Simulation summary

With LDA, we obtain for trigonal Al2NP (P3m1) (-2.25% biaxial strain in the (10-10) plane) (remark: without LO-TO splitting) a highest-frequency Γ mode without LO–TO splitting of 684 cm^-1. With GGA-PBE, we obtain for MoCu2Al (P4/mmm) a crystallographic density D_x of 7.718 g/cm^3, a nearest-neighbor distance averaged over all atoms of 2.579 Å, an a-axis lattice constant of 2.787 Å, a cell length c of 6.928 Å and an average distance from the Mo site to its 14 nearest neighbors of 2.844 Å. With PET-OMAD-S (machine-learned potential), we obtain for monoclinic magnesium zinc tungsten oxide (MgZnW2O8) (P2) a Hill shear modulus of 56.48 GPa, a Hill Young's modulus E_H of 150.1 GPa, an isotropic Poisson ratio (VRH) of 0.329, a polycrystalline longitudinal sound velocity of 5.477 km s⁻¹, a transverse wave speed c_T in a polycrystalline solid of 2.764 km s⁻¹ and a Debye temperature from elastic wave velocities of 415.4 K. Calculations on hexagonal Sn2CGe (P-6m2) with r²SCAN yield a DOS near E_F (about ±0.2 eV) of 0.608 states/eV per atom. With r2SCAN+rVV10, we obtain for trigonal ScGeBi3S7 (P3m1) a crystallographic density D_x of 5.577 g/cm^3, a nearest-neighbor distance averaged over all atoms of 2.681 Å, an a-axis lattice constant of 3.915 Å, a cell length c of 21.74 Å and a mean radius of the first coordination shell around the sulfur site of 2.777 Å. With GGA-PBEsol, we obtain for rhombohedral Cs4GaPCl12 (R-3m) an orientationally averaged effective hole mass (harmonic average) of 2.660 mₑ. With GFN1-xTB (tight binding), we obtain for hexagonal AlB5N6 (P-62m) (+4.5% biaxial strain in the (0001) plane) a calculated band gap E_g of 1.8 eV. With PBEsol+D3(BJ), we obtain for γ-CuI (F-43m) (remark: without LO-TO splitting) a highest-frequency Γ mode without LO–TO splitting of 162 cm^-1. Experiment gives it a highest zone-centre phonon of 133 cm⁻¹ (single crystal, 80 K, Raman). Calculations on Ba2TiSnO6 (Amm2) (+1.6% uniaxial strain along [001]) with AM05 yield a calculated band gap E_g of 2.1 eV. With LDA, we obtain for CuGaAl (Fmmm) an atomic volume of 14 Å³/atom. With GGA-PBEsol, we obtain for ZrMoO5 (I4mm) a ΔH_f of -2.4 eV/atom. Calculations on Mn4Ir3RhSi4 (Pm) (-1.6% uniaxial strain along [010]) with GGA-PBE yield an atomic volume of 14 Å³/atom.